DFT results

LiMgI3 (space group R-3) / r²SCAN+rVV10 / density ρ: 4.38 g/cm^3 / atomisation energy per atom: 2.81 eV atom⁻¹
LaNi$_{4}$In (space group F-43m, cubic) / r2SCAN / mean atomic volume: 15.2 Å³ per atom
2H-tantalum ditelluride / r²SCAN+rVV10 / mean atomic volume: 27.6 Å³ per atom [experimental value: TaTe2 (C2/m): volume 26.32 Å³/atom (diffraction)]
PtTe (space group R-3m, rhombohedral) / r²SCAN+D4 / mean atomic volume: 23.0 Å³ per atom [experimental value: volume 22.65 Å³/atom (diffraction)]
CsCl-type TiRu (1 1 0) surface / r²SCAN+rVV10 / E$_{surf}$: 3.12 J/m²
Ba–O in 4 nm of Al1Ga18In17N36 / VASP (PBE+U) / defect level above the VBM: 0.5976 eV / e⁻ capture barrier: 0.347 eV
Eu$_{2}$CuAsF$_{2}$ (space group R3m, rhombohedral) / r2SCAN / density ρ: 7.06 g/cm^3 / energy above the lowest-energy combination of other phases: 70 meV atom⁻¹ / atomisation energy per atom: 4.61 eV atom⁻¹ / DOS at the Fermi level: 0.23 per eV per atom
GaN: GaN with 1 Si added and 2 Ga removed, in charge state −2, structure 202a41 / r2SCAN / E − E$_{initial}$: -0.57 eV
H|Ge1Si1|F at +1.8% strain with 5×10¹² electrons per cm² / r2SCAN / electric-field-induced change in E$_{g}$: 2 meV
3R-copper gallium oxide / DD-r²SCANH with spin-orbit coupling / energy by which the lowest direct gap exceeds the band gap with the DD-r2SCANH functional: 1.30 eV
Tm2Cu2In (space group P4/mbm) / r2SCAN / heat of formation: -0.46 eV atom⁻¹
Li2SrCaN2 (space group P21/m), species: Li / r2SCAN / energy required to release solid lithium: 0.47 eV per Li atom / weight loss as lithium in the first decomposition step: 4.1 %
LuFe$_{2}$Si$_{2}$ (0 0 1) surface (space group I4/mmm, tetragonal) / r2SCAN (remark: on (001), nearest to Lu and Si) / r2SCAN NH$_{3}$* dissociation barrier: 0.67 eV / r2SCAN transition-state energy for NH$_{3}$ dissociation: -0.42 eV / dissociative chemisorption energy of NH$_{3}$ with fragments on neighbouring sites at the r²SCAN level: -1.18 eV
Pt$_{5}$Ga (space group P-62m, hexagonal) / r2SCAN / total magnetic moment per atom: 0.00 Bohr magnetons per atom
PaIr$_{3}$ (space group Pm-3m, cubic) / PBE / heat of formation: -0.84 eV atom⁻¹
Ruddlesden–Popper NaYTiO$_{4}$ (space group P-42$_{1}$m, tetragonal) / GW (G0W0 from r²SCAN) / calculated energy band gap: 4.99 eV